formula & space group & system & expt. & method & remark & result \\
\hline
Ca2MgCu4Ga3 & P-4m2 & - & - & DFT-r2SCAN & - & interband part of Im ε(ω) at a photon energy of 3 eV 4.6; interband part of Im ε(ω) at a photon energy of 5 eV 4.9 \\
BaRh2Sn2 & I4/mmm & - & - & DFT-r2SCAN & - & enthalpy of formation -0.66 eV/atom \\
ordered Cs0.5Rb0.5ReO4 & No. 166 & - & - & DFT-r2SCAN & - & hole effective mass mh* in the (001) plane 10 m₀; hole effective mass along c 3.6 m₀ \\
Au2ScSi2Y & No. 156 & - & - & DFT-r2SCAN & - & N(EF) with SOC 0.22 per eV per atom \\
CeO6Ra2Ta & No. 12 & - & - & r²SCAN+U & - & μ_0M_s 0.070 T \\
Ba3FeO9Ru2 & No. 186 & ruthenium-99 Mössbauer spectra & - & DFT-r2SCAN & - & ⟨δ⟩ relative to Ru metal -0.16 mm/s \\
Ni6Zn2Zr3 & No. 229 & - & - & DFT-r2SCAN & - & L* 84; color coordinate a* 0.00; CIELAB b* (+ yellow, − blue) 4; CIELAB chroma C* 4 \\
AgMo6Se6 & No. 12 & - & - & r²SCAN+rVV10 & - & reflectance at 450 nm 45 %; reflectance at 550 nm 43 %; reflectance at 633 nm 41 %; reflectance at 650 nm 40 % \\
Ir2Mg3PdY3 & No. 189 & - & - & DFT-r2SCAN & - & electric field gradient Vzz at Pd 2.50 ×10²¹ V/m²; Pd quadrupolar asymmetry parameter ηQ 0.00; unsigned quadrupole coupling constant (QCC) of Pd 39.9 MHz; highest zero-field quadrupole resonance frequency of the Pd nuclei 12.0 MHz \\
Au2K3 & No. 71 & - & - & DFT-r2SCAN & - & L* 50; color coordinate a* 14; CIELAB b* (+ yellow, − blue) -9; CIELAB chroma C* 17 \\
B4Fe & No. 194 & - & B4Fe (orthorhombic Pnnm): bulk modulus = 252 GPa (300 K, single crystal X-ray diffraction in diamond anvil cell) & DFT-r2SCAN & - & shear modulus of elasticity 207 GPa; elastic modulus 487 GPa; Poisson's ratio ν 0.17; density 4.60 g/cm³; K 248 GPa; universal anisotropic index 0.06 \\
ScMgIn6 & P4/mmm & - & - & DFT-r2SCAN & - & unsigned quadrupole coupling constant (QCC) of Mg 1.83 MHz; highest zero-field quadrupole resonance frequency of the Mg nuclei 0.548 MHz \\
Ca4Ga5Rh9 & No. 166 & - & - & DFT-r2SCAN & - & density of states at the Fermi level 0.54 per eV per atom \\
Ni2Pt5B4 & C2/m & - & - & DFT-r2SCAN & metallic, and in good metals electrons carry most of the heat & K/μ 2.68; vl 3.87 km s⁻¹; transverse speed of sound 1.93 km s⁻¹; mean acoustic wave velocity 2.17 km s⁻¹; Debye temp. 285 K; κL,min 0.84 W/m-K \\
Ba2O6PuY & No. 87 & - & - & r²SCAN+U & - & energy above the convex hull 0.0 meV/atom; density 7.18 g/cm³ \\
CuO6Ra2W & No. 139 & - & - & r²SCAN+U & - & maximum integrated spin magnetization within an atomic sphere 0.71 Bohr magnetons \\